| crystal | symmetry | case | functional | remark | result | expt. |
|---|---|---|---|---|---|---|
| zirconium molybdenum tin sulfide ZrMoSnS₆ | Cm, monoclinic | - | optB88-vdW | doubtful | electronic density of states near the Fermi level (within about 0.2 eV) 0.409 states/eV per atom | - |
| pentacopper silicide | P-62m, hexagonal | - | HSE06 | - | electronic density of states near the Fermi level (within about 0.2 eV) 0.234 states/eV per atom | - |
| intermetallic Cr₂Au₃Cu | P4/mmm, tetragonal | on the lattice of Cr2Co3Cu | OFR2 | - | electronic density of states near the Fermi level (within about 0.2 eV) 0.811 states/eV per atom; spin polarization near E_F -0.94 %; maximum local spin moment 0.332 μB | - |
| intermetallic Pt₂NiAl₃ | P-4m2, tetragonal | at 12 GPa | v2-sregTM | - | electronic density of states near the Fermi level (within about 0.2 eV) 0.468 states/eV per atom | - |
| AlInPSb | P2₁/m, monoclinic | - | AM05 | - | electronic density of states near the Fermi level (within about 0.2 eV) 0.293 states/eV per atom | - |
| BaAl2SnO6 | P4/mmm | at 4 GPa | BEEF-vdW | - | electronic density of states near the Fermi level (within about 0.2 eV) 0.254 states/eV per atom | - |
| GeSe | I4/mmm | - | rev-vdW-DF2 | - | electronic density of states near the Fermi level (within about 0.2 eV) 0.075 states/eV per atom | - |
| silver germanide Ag₇Ge | Fm-3m, cubic | +1% biaxial strain in the (001) plane | SOGGA | - | electronic density of states near the Fermi level (within about 0.2 eV) 0.274 states/eV per atom; elastic strain energy 0.670 meV per atom; direction-averaged in-plane stress σ_ip (positive for tension) 0.778 GPa | - |
| intermetallic Ir₇Sn | Fm-3m, cubic | - | revTPSS | - | electronic density of states near the Fermi level (within about 0.2 eV) 0.780 states/eV per atom | - |
| strontium zinc silicide Sr₃Zn₄Si₂ | C2/m, monoclinic | +2.25% biaxial strain in the (001) plane, other dimensions held | r2SCAN | - | electronic density of states near the Fermi level (within about 0.2 eV) 0.429 states/eV per atom; elastic strain energy 8.291 meV per atom; direction-averaged in-plane stress σ_ip (positive for tension) 2.541 GPa | - |
| intermetallic HfPdCu | I4mm, tetragonal | - | HSE06 | - | electronic density of states near the Fermi level (within about 0.2 eV) 0.285 states/eV per atom; mean Fermi velocity ⟨v_F⟩ 6.554 10⁵ m/s | - |
| vanadium ruthenium cobalt silicide VRuCoSi₃ | Pmm2, orthorhombic | - | PBEsol | - | electronic density of states near the Fermi level (within about 0.2 eV) 0.534 states/eV per atom | - |
| intermetallic ZrAu₂Al | P6₃/mmc, hexagonal | -2.4% biaxial strain in the (0001) plane | HSE06 | - | electronic density of states near the Fermi level (within about 0.2 eV) 0.429 states/eV per atom | - |
| intermetallic Mg₄LaAl₃ | P4/mmm, tetragonal | -3% biaxial strain in the (100) plane | revTPSS | - | electronic density of states near the Fermi level (within about 0.2 eV) 0.350 states/eV per atom | - |
| intermetallic CoNi | P4/nmm, tetragonal | - | SCAN | - | electronic density of states near the Fermi level (within about 0.2 eV) 0.831 states/eV per atom; mean Fermi velocity ⟨v_F⟩ 3.682 10⁵ m/s; spin polarization near E_F -69.55 %; maximum local spin moment 1.910 μB | CoNi (alloy, Fm-3m): ordered moment = 1.8 μB (for Co, neutron diffuse scattering) |
| hexagonal tricobalt nitride | - | spins ferromagnetic | WC | - | electronic density of states near the Fermi level (within about 0.2 eV) 1.218 states/eV per atom; spin polarization near E_F -44.11 %; maximum local spin moment 0.877 μB | - |
| Sb2AgTe4 | P3m1 | - | r2SCAN | - | electronic density of states near the Fermi level (within about 0.2 eV) 0.446 states/eV per atom | - |
| L10-ordered AuFe | - | - | LDA | - | electronic density of states near the Fermi level (within about 0.2 eV) 1.047 states/eV per atom; mean Fermi velocity ⟨v_F⟩ 3.142 10⁵ m/s; spin polarization near E_F -69.54 %; maximum local spin moment 2.662 μB | AuFe (P4/mmm): ordered moment = 2.5 μB (film, for Fe) |
| intermetallic Ti₅Mn₄Cu | P4/mmm, tetragonal | - | PBEsol | - | electronic density of states near the Fermi level (within about 0.2 eV) 1.029 states/eV per atom | - |
| Co3Ni2AgIn2 | R3m | - | r2SCAN | - | electronic density of states near the Fermi level (within about 0.2 eV) 0.736 states/eV per atom; spin polarization near E_F -60.06 %; maximum local spin moment 1.840 μB | - |
| strontium hafnium titanium selenide Sr₂HfTiSe₆ | P4mm, tetragonal | - | HSE06 | - | electronic density of states near the Fermi level (within about 0.2 eV) 0.088 states/eV per atom | - |
| neptunium palladium silicide NpPd₂Si₂ | I4/mmm, tetragonal | +2.4% biaxial strain in the (110) plane | PBEsol | not the ground state | electronic density of states near the Fermi level (within about 0.2 eV) 1.714 states/eV per atom; spin polarization near E_F 66.98 %; elastic strain energy 10.70 meV per atom; direction-averaged in-plane stress σ_ip (positive for tension) 4.906 GPa | - |
| intermetallic IrPtNi₂Al₄ | I4mm, tetragonal | +3% uniaxial strain along [110], other dimensions held | AM05 | - | electronic density of states near the Fermi level (within about 0.2 eV) 0.469 states/eV per atom | - |
| intermetallic Mo₃Au | Pm-3n, cubic | - | HSE12s | - | electronic density of states near the Fermi level (within about 0.2 eV) 0.628 states/eV per atom | - |
| Ga2GeTe4 | I-4m2 | on the lattice of Sc2GeTe4 | r2SCAN | - | electronic density of states near the Fermi level (within about 0.2 eV) 0.579 states/eV per atom | - |
| intermetallic Ca₂In | Cmcm, orthorhombic | - | r²SCAN+D3(BJ) | doubtful: the cell's symmetry or starting geometry may have kept it from a lower structure | electronic density of states near the Fermi level (within about 0.2 eV) 0.687 states/eV per atom | - |
| intermetallic LaPd₂Ga | P6₃/mmc, hexagonal | - | PBEsol | - | electronic density of states near the Fermi level (within about 0.2 eV) 0.505 states/eV per atom | - |
| intermetallic Ti₆PtAl₂ | P-62m, hexagonal | - | LAK | - | electronic density of states near the Fermi level (within about 0.2 eV) 0.809 states/eV per atom | - |
| niobium cobalt nickel silicide NbCoNi₂Si₅ | Imm2, orthorhombic | - | LDA | - | electronic density of states near the Fermi level (within about 0.2 eV) 0.341 states/eV per atom | - |
| intermetallic Ta₄Pt₅ | I4/mmm, tetragonal | - | PBEsol | - | electronic density of states near the Fermi level (within about 0.2 eV) 0.937 states/eV per atom | - |
| BaTaAs2 | P63/mmc | - | HSE06 | - | electronic density of states near the Fermi level (within about 0.2 eV) 0.440 states/eV per atom | - |
| intermetallic Cu₂Al₃ | P-3m1, trigonal | +1.6% uniaxial strain along [1-100] | HSE12 | - | electronic density of states near the Fermi level (within about 0.2 eV) 0.173 states/eV per atom | - |